FeTiO₃ (ferrous titanate) (Pnma), with the lattice vectors of CdTiO₃ by DFT-r2SCAN => maximum site-projected spin moment 3.679 μB; vs expt.: unstrained FeTiO3 (ilmenite, R-3): ordered moment 4 μB (for Fe)
Mo₂VSe₂Te₄ (P3m1) by PBEsol+SOC => maximum site-projected spin moment 1.029 μB, maximum absolute local orbital moment 0.001 μB
ReAg₃F₇ (Cm) by DFT-HSE06 => maximum site-projected spin moment 1.767 μB
NpF₃ (neptunium trifluoride) (P6₃/mmc) by PBEsol+SOC => maximum site-projected spin moment 3.659 μB, maximum absolute local orbital moment 4.123 μB
Ag2MnSeO6 (R3), spins up-up-down by MVS => maximum site-projected spin moment 3.071 μB
SnMnCu₂ (Fm3̄m), moments aligned ↑↑↓↓ by DFT-r2SCAN => maximum site-projected spin moment 3.946 μB; vs expt.: SnMnCu2 (Heusler, Fm-3m): ordered moment 4.1 μB (for Mn)
VTi₂S₂Se₄ (P3m1) by sX-LDA => maximum site-projected spin moment 1.968 μB
FeCs₂BrF₆ (I4/mmm), under uniaxial strain of -2.4% in the [110] direction by PBEsol+SOC => maximum site-projected spin moment 4.066 μB, maximum absolute local orbital moment 0.014 μB
CoCl₂ (cobalt dichloride) (Fm3̄m) by rev-vdW-DF2 (remark: not the ground state) => maximum site-projected spin moment 2.446 μB, structural energy difference relative to the R3̄m form 337.0 meV/atom; vs expt.: CoCl2 (rhombohedral, R-3m): ordered moment 3.1 μB (for Co, neutron diffraction)
C₁₄H₂₄N₂NiO₁₅P₄ (C2/c), 4 GPa by DFT (LDA) => maximum site-projected spin moment 1.514 μB
Mg4MnCd3S4Te4 (Cm), +4.5% uniaxial strain along [010], other dimensions held by DFT-PBEsol => maximum site-projected spin moment 4.253 μB, ΔE vs. the undeformed cell 11.29 meV/atom, σ_uniaxial (tensile > 0) 2.851 GPa
MnScCl₅ (C2/c), parallel spin configuration by DFT-HSE06 => maximum site-projected spin moment 4.286 μB
V₂CaCs₂O₇ (I4/mmm) by PBE+U => maximum site-projected spin moment 0.000 μB
MnPbBa₂O₆ (P3̄m1), magnetic ordering: UUD by LDA+U => maximum site-projected spin moment 3.024 μB
NiCaO₂ (P4/mmm) by WC => maximum site-projected spin moment 1.378 μB
cubic perovskite VSrO₃, under uniaxial strain of +1.5% in the [110] direction by rSCAN (remark: doubtful) => maximum site-projected spin moment 0.998 μB
CrAs₂S₄ (P1̄) by DFT-r2SCAN => maximum site-projected spin moment 3.229 μB
Sn₃ReS₆Se₂ (Pm) by DFT-HSE06 => maximum site-projected spin moment 1.523 μB
CrNaSe₂ (P3̄m1), 4.5 GPa by DSH => maximum site-projected spin moment 3.133 μB; vs expt.: CrNaSe2 (R-3m) at ambient pressure: ordered moment 2.36 μB (for Cr, powder neutron diffraction)
IrBaRb₂O₄ (I4̄m2), with the lattice vectors of K₂BaIrO₄ by DFT-r2SCAN => maximum site-projected spin moment 1.658 μB
Cr₂P₂O₇ (chromium(II) diphosphate) (P2₁/c), with the lattice vectors of Co₂P₂O₇ by DFT-PBEsol => maximum site-projected spin moment 3.624 μB
CoGeO₃ (cobalt metagermanate) (R32) by DFT-HSE06 => maximum site-projected spin moment 2.655 μB; vs expt.: CoGeO3 (C2/c): ordered moment 4.39 μB (single crystal, for Co, 3 K, single-crystal neutron diffraction)
Al₃MnNi₂Y₃ (P6̄2m), parallel spin configuration by LDA (VWN) => maximum site-projected spin moment 2.321 μB
Co₄Y₂SiGe (Amm2), (110)-layered antiferromagnetic order by DFT-PBEsol (remark: doubtful: a label or description may not fit the structure that was computed) => maximum site-projected spin moment 0.286 μB, relative energy (reference: run with ferromagnetic initial moments) -1.66 meV per Co atom